formula  space group  system  method  result  experimental value
Cu2FeRh3O7 (copper iron rhodium oxide)  R3m  -  r2SCAN+U, by a search for non-collinear orders  net moment with spins free to turn 0.00 μB per formula unit  -
Al2Mo4O9 (aluminum molybdenum oxide)  P-3c1  -  HSE06  formation energy -2.17 eV/atom  -
triiron tetraoxide (Fe3O4)  C2/m  -  r2SCAN+U  volume 10.8 Å³/atom  Fe3O4 (Fd-3m): volume 10.53 Å³/atom (10 K, diffraction)
Mg4Si2O7(NH2)(OH)  Cm  (010) slab  r2SCAN+rVV10  surface energy 1.16 J/m2  -
Zn3MoO6 (zinc molybdenum oxide)  Cmcm  -  the learned potential PET-MAD, at its own relaxed structure and not DFT's  volume in a learned potential, at its own relaxed structure 13.91 Å³ per atom; formation energy in a learned potential, at its own relaxed structures -1.718 eV per atom; energy above rivals in a learned potential, at its own relaxed structures 139 meV per atom  -
Zr3O (zirconium oxide)  R-3m  -  r2SCAN  bulk modulus 138 GPa  -
arsenic anhydride (As2O5)  C2/c  -  r2SCAN+U  density 4.79 g/cm³  As2O5 (amorphous): density 4.32 g/cm³ (298 K)
Fe2OsO6 (iron osmium oxide)  P4_2/mnm  -  r2SCAN+U  volume 10.5 Å³/atom  -
Mg2Mn2SnSb (magnesium manganese tin antimonide)  P4mm  -  r2SCAN  density 5.27 g/cm³; energy above competing phases 28 meV/atom; cohesive energy 2.86 eV/atom; states at Fermi level 0.19 per eV per atom  -
LiMg2Fe3Te6  P-31m  -  r2SCAN  shear modulus 19 GPa; Young's modulus 50 GPa  -
Li-In-Sn compound Li3In3Sn5  P-42m  (211) slab  r2SCAN+rVV10  surface energy 0.69 J/m2  -
LiCa3RuO6 (lithium calcium ruthenium oxide)  R-3c  -  r2SCAN  bulk modulus 114 GPa  -
CoPtGa2O6  P-1  -  r2SCAN+U  density 7.31 g/cm³; energy above competing phases 55 meV/atom  -
CrFe3As3 (chromium iron arsenide)  Cm  -  r2SCAN+rVV10  formation energy -0.13 eV/atom  -
Nd2Tb4O8(O2)  Cm  -  r2SCAN  density 7.91 g/cm³; energy above competing phases 47 meV/atom  -
Tl2YAuS3 (thallium yttrium gold sulfide)  C2/c  -  r2SCAN+rVV10  shear modulus 14 GPa; Young's modulus 39 GPa  -